Simulation summary

1. intermetallic IrAg2Cu3 in P2/m: PBEsol Debye temperature from elastic constants 288.5 K
2. CdSnSb2 in I-42d, -2.4% biaxial strain in the (100) plane: r²SCAN min. optical phonon freq. at Γ (imag. as negative) 31.27 1/cm
3. tin silicide (SnSi3) in P-6m2: mBEEF volume 23.3 Å3/atom
4. magnesium cadmium palladium silicide (MgCdPd3Si) in R3m: BEEF-vdW volume 16.9 Å3/atom
5. tantalum vanadium nitride (TaV2N3) in R32: PBEsol formation energy -1.33 eV/atom
6. aluminum scandium indium nitride (AlScIn2N4) in I4/mmm, at 8 GPa: HSE06 (remark: without LO-TO splitting) maximum zone-center phonon frequency (no LO-TO splitting) 652 1/cm
7. Ga3N2Sb in Cmc21: PET-OMAD-S (machine-learned potential) enthalpy of mixing ΔH_mix from the P63mc end members GaN and GaSb 274.6 meV/atom
8. intermetallic La2PtCu in Amm2, -1.2% biaxial strain in the (100) plane: PBEsol (remark: without LO-TO splitting) maximum zone-center phonon frequency (no LO-TO splitting) 138 1/cm
9. aluminum hafnium nitride (AlHf4N4) in I4/m: r²SCAN min. optical phonon freq. at Γ (imag. as negative) 107.2 1/cm
10. Hf2ZrPtSe7Te in Pm: rVV10 DOS within ~0.4 eV of E_F 0.182 states/eV per atom, enthalpy of mixing ΔH_mix from the Pm end members Hf2Zr2Se7Te and Hf2Pt2Se7Te 21.16 meV/atom
11. magnesium titanium carbide (MgTi3C) in Pm-3m: PET-MAD-S 1.6 (machine-learned potential) (remark: without LO-TO splitting) maximum zone-center phonon frequency (no LO-TO splitting) 598 1/cm
12. intermetallic VCo3Al2 in P4/mmm, -2.4% uniaxial strain along [001]: HSE06 DOS within ~0.2 eV of E_F 0.270 states/eV per atom, spin polarisation near the Fermi level 28.75 %, largest single-site spin moment (m_max) 1.519 μB
13. intermetallic Mo2Co3Ag in P-6m2, on the lattice of Mo2Co3Ni: PBEsol (remark: doubtful: the cells may be in different spin or electronic states, so their differences needn't come from the stated change; without LO-TO splitting) maximum zone-center phonon frequency (no LO-TO splitting) 326 1/cm
14. AlCoIrNi in Pmmm: SevenNet-0 (machine-learned potential) (remark: doubtful: it relaxed to a cell whose proportions differ from the given one's by over 8%) Voigt–Reuss–Hill shear modulus 54.63 GPa, Young's modulus (Voigt–Reuss–Hill average) 147.6 GPa, Voigt-Reuss-Hill Poisson ratio ν_VRH 0.351, isotropic aggregate V_P 4.606 km s⁻¹, transverse sound velocity v_t of the polycrystalline aggregate 2.207 km s⁻¹, Debye temperature from elastic constants 318.6 K
15. intermetallic ZrTiNi6 in Cmmm: vdW-DF DOS within ~0.2 eV of E_F 0.816 states/eV per atom
16. Ag2HgGeTe2Se2 in C2: PBEsol volume 28.3 Å3/atom
17. Al4As4GaInP2 in Cm: r²SCAN computed min. direct gap 2.090 eV
18. barium iridium zinc oxide (Ba2IrZnO6) in Fm-3m: LDA (remark: not the ground state) DOS within ~0.2 eV of E_F 0.678 states/eV per atom, spin polarisation near the Fermi level 18.08 %, largest single-site spin moment (m_max) 0.761 μB
19. Br3Cl3CsGeSc in P1, on the lattice of RbScGeBr3Cl3: LC-ωPBE computed band gap E_g 9.04 eV
20. strontium lutetium zinc silicide (SrLuZn2Si2) in P-3m1: PBEsol volume 20.4 Å3/atom
21. palladium nickel arsenide (PdNiAs) in P-62m: PBEsol formation energy -0.35 eV/atom
22. β-O5V2: rVV10 (remark: without LO-TO splitting) maximum zone-center phonon frequency (no LO-TO splitting) 1045 1/cm; vs experimental value: highest zone-centre phonon 1017 cm⁻¹ (powder, Raman spectroscopy)
23. LiTlCl2 in Cmcm: r²SCAN (remark: without LO-TO splitting) maximum zone-center phonon frequency (no LO-TO splitting) 371 1/cm
24. strontium iridium germanide (SrIrGe2) in R-3m: HSE06 DOS within ~0.2 eV of E_F 0.508 states/eV per atom, average Fermi velocity 4.924 10⁵ m/s, Voigt–Reuss–Hill shear modulus 33.17 GPa, Young's modulus (Voigt–Reuss–Hill average) 88.15 GPa, elastic stiffness constant C11 182.2 GPa, elastic stiffness constant C12 97.33 GPa